| formula | space group | observed | theory | volume per atom [A^3/atom] |
|---|---|---|---|---|
| Fe3CoPdNi | Amm2 | - | DFT (PBE) | 12.2 |
| Sc<sub>5</sub>YN<sub>6</sub> | C2/m | - | DFT (PBE) | 12.1 |
| 2H-GeC | - | - | DFT-LDA | 11.7 |
| AlCuRh<sub>2</sub> | Pmm2 | - | DFT (PBEsol) | 13.1 |
| wurtzite InP | - | InP (F-43m): volume 25.27 Å³/atom (diffraction) | PET-OMAD-S (machine-learned potential) | 25.4 |
| In<sub>6</sub>La | P4/nbm | - | PET-OMat-S (machine-learned potential) | 28.1 |
| Ta<sub>2</sub>YNdO<sub>8</sub> | P2 | - | DFT (PBEsol) | 12.5 |
| InScSnSe<sub>4</sub> | F222 | - | PET-OMAD-S (machine-learned potential) | 25.0 |
| AlPt<sub>2</sub>Mg | P2<sub>1</sub> | - | r2SCAN meta-GGA | 15.2 |
| TiLuO<sub>3</sub>Cl | C2/m | - | CHGNet 0.3.0+D3(BJ) (machine-learned potential) | 14.3 |
| Pb<sub>8</sub>AuPd | C222 | - | DFT (PBEsol) | 27.5 |
| ordered Zr<sub>0.5</sub>Ti<sub>0.5</sub>O<sub>2</sub> | Pmn2<sub>1</sub> | - | MACE-MPA-0+D3(BJ) (machine-learned potential) | 19.3 |
| ε-Ag3Sn | Pmmn | volume 18.49 Å³/atom (diffraction) | PET-OMat-S (machine-learned potential) | 19.5 |
| MoSnPtSe<sub>6</sub> | R3 | - | rev-vdW-DF2 | 23.2 |
| InI | Cmcm | volume 37.35 Å³/atom (diffraction) | DFT (PBE) | 39.7 |
| WTa<sub>2</sub>S<sub>6</sub> | Cm | - | PBE+D3(BJ) | 18.1 |
| t-Te | - | volume 33.99 Å³/atom (diffraction) | PBE+D3(BJ) | 32.2 |
| ordered CdS<sub>0.5</sub>Se<sub>0.5</sub> | R-3m | - | DFT (PBE) | 22.1 |
| ordered Sn<sub>0.5</sub>Si<sub>0.5</sub> | Pmma | - | DFT (PBEsol) | 26.6 |
| CdI2-type HfSe<sub>2</sub> | - | - | PBE+D3(BJ) | 24.3 |
| PtAu | R-3m | - | EAM (force field) | 17.1 |
| ordered Cd<sub>0.5</sub>Hg<sub>0.5</sub>Te | P-4m2 | - | DFT-LDA | 32.9 |
| ordered Sn<sub>0.5</sub>Ge<sub>0.5</sub>S<sub>0.5</sub>Se<sub>0.5</sub> | P2<sub>1</sub>/m | - | rev-vdW-DF2 | 24.2 |
| Ti<sub>2</sub>Zr<sub>2</sub>NbHfN<sub>6</sub> | Amm2 | - | r2SCAN meta-GGA | 11.0 |